First-principles data

We ran HSE on Sr3P2 [P-3m1] and found that its theoretical widest gap near the Fermi level is 1.179 eV and its theoretical gap between filled and empty levels is 1.179 eV. When an As_Se center in Zn₇S₄Se₃ [R3, rhombohedral] (1 in every 6 substituted) is calculated with r2SCAN+SOC, the theoretical widest gap near the Fermi level is 2.037 eV and the theoretical gap between filled and empty levels is 0.000 eV. We ran DFT-LDA on NbRbAsO₅Cl [P4/nmm, tetragonal] and found that its theoretical widest gap near the Fermi level is 3.316 eV and its theoretical gap between filled and empty levels is 3.316 eV. When a Sn_Bi center in CaMg₂AsBi [P3m1, trigonal] (1 in every 9 substituted) is calculated with HSE, the theoretical widest gap near the Fermi level is 0.934 eV and the theoretical gap between filled and empty levels is 0.000 eV. When Ag₂SeO₃ [P2₁/c, monoclinic] is calculated with r2SCAN+rVV10, the theoretical widest gap near the Fermi level is 2.241 eV and the theoretical gap between filled and empty levels is 2.241 eV. In experiments on it, the band gap is 3.72 eV (powder, diffuse reflectance). When beta-SeO₂ is calculated with HISS, the theoretical widest gap near the Fermi level is 5.959 eV and the theoretical gap between filled and empty levels is 5.959 eV. When Se substituting for As in InGa3P3As [R3m] (1 in 4) is calculated with GGA-PBEsol, the theoretical widest gap near the Fermi level is 0.571 eV and the theoretical gap between filled and empty levels is 0.000 eV. When a Rb_Ba center in NbTlBa₂O₆ [R-3, rhombohedral] (1 in every 8 substituted) is calculated with HSE, the theoretical widest gap near the Fermi level is 3.273 eV, the theoretical gap between filled and empty levels is 0.000 eV and the largest spin moment on one atom is 0.084 μB. When a neutral V_Zn center (site 1 of 4) in Zn₆S₅Te [R3, rhombohedral] (24-atom simulation cell) is calculated with HISS (remark: doubtful: the moment doesn't fit the electron count, so bands are partly filled on this k-mesh), the theoretical widest gap near the Fermi level is 2.273 eV, the theoretical gap between filled and empty levels is 0.000 eV, the net spin moment of the cell is 1 μB and the largest spin moment on one atom is 0.421 μB. We ran B3LYP on MoWO₄ [P-6m2, hexagonal] (with +2% equibiaxial strain applied parallel to (0001)) and found that its theoretical widest gap near the Fermi level is 0.943 eV and its theoretical gap between filled and empty levels is 0.943 eV. We ran BEEF-vdW on WMoS3Se [Imm2] and found that its theoretical widest gap near the Fermi level is 0.679 eV and its theoretical gap between filled and empty levels is 0.679 eV. When a Ge_Sn center in SnCdNa₂Te₄ [I-4, tetragonal] (1 in every 4 substituted) is calculated with RS-DDH, the theoretical widest gap near the Fermi level is 2.057 eV and the theoretical gap between filled and empty levels is 2.057 eV. When a H_O center in TiO₂-II [Pbcn, orthorhombic] (1 in every 32 substituted) is calculated with HSE, the theoretical widest gap near the Fermi level is 3.536 eV, the theoretical gap between filled and empty levels is 0.439 eV, the net spin moment of the cell is 1 μB and the largest spin moment on one atom is 0.606 μB. Experiment gives TiO2 (Pbcn) a band gap of 3.18 eV (powder, nanostructure, valence-loss EELS and UV-VIS diffuse reflectance). We ran r²SCAN on Se substituting for P (site 2 of 5) in B6P5As [Cm] (1 in 10) and found that its theoretical widest gap near the Fermi level is 1.137 eV and its theoretical gap between filled and empty levels is 0.000 eV. When a neutral S vacancy (2-fold site) in Bi2S3 [P-1] (30-atom cell) is calculated with OFR2, the theoretical widest gap near the Fermi level is 0.464 eV and the theoretical gap between filled and empty levels is 0.361 eV. Measurements on undoped Bi2S3 (phase not stated) find a band gap of 1.3 eV (direct, approximate). When a Pb_Ga center (site 1 of 2) in Ga₂MnS₂Se₂ [C2, monoclinic] (1 in every 10 substituted) is calculated with B3LYP (remark: doubtful), the theoretical widest gap near the Fermi level is 1.301 eV. When Ba substituting for Rb in Cs3RbCu2As2 [Pm] (1 in 4) is calculated with HSE (remark: doubtful: the cells may be in different spin or electronic states, so their differences needn't come from the stated change), the theoretical widest gap near the Fermi level is 1.242 eV. When an I_Br center in a sheet of C₃NH₅Br (16.7% I substitution) is calculated with HSE (remark: doubtful: the cell isn't fully relaxed), the theoretical widest gap near the Fermi level is 4.546 eV and the theoretical gap between filled and empty levels is 4.546 eV. When a neutral Ba interstitial in BaAgAuS2 [C2/m] (30-atom cell) is calculated with HSE, the theoretical widest gap near the Fermi level is 1.429 eV and the theoretical gap between filled and empty levels is 1.429 eV. When a Sn_Mg center in trirutile-type Ta₂MgO₆ (1 in every 4 substituted) is calculated with HISS, the theoretical widest gap near the Fermi level is 2.763 eV and the theoretical gap between filled and empty levels is 1.477 eV. As measured, Ta2MgO6 (P42/mnm) has an optical gap of 4.28 eV (at an unstated temperature, from the absorption edge in transmission, on a single crystal). When cinnabar (HgS) [P3221] is calculated with r2SCANh, the theoretical widest gap near the Fermi level is 2.286 eV and the theoretical gap between filled and empty levels is 2.286 eV. In experiments on HgS (P3221), the band gap is 2.1 eV (red HgS). We ran r2SCAN+SOC on a Ru_Zn center in B1 ZnO (1 in every 27 substituted) and found that its theoretical widest gap near the Fermi level is 1.676 eV and its theoretical gap between filled and empty levels is 0.000 eV. Experimentally, undoped ZnO (phase not stated) has a band gap of 3.2 eV (probably optical gap). When H₃CuZnO₃Cl [P2₁/m, monoclinic] is calculated with GGA-PBEsol (remark: doubtful), the theoretical widest gap near the Fermi level is 1.060 eV. When ZrO₂ [P4₂/nmc, tetragonal] is calculated with DSH, the theoretical widest gap near the Fermi level is 6.553 eV and the theoretical gap between filled and empty levels is 6.553 eV. In experiments on it, the band gap is 5.8 eV (tetragonal).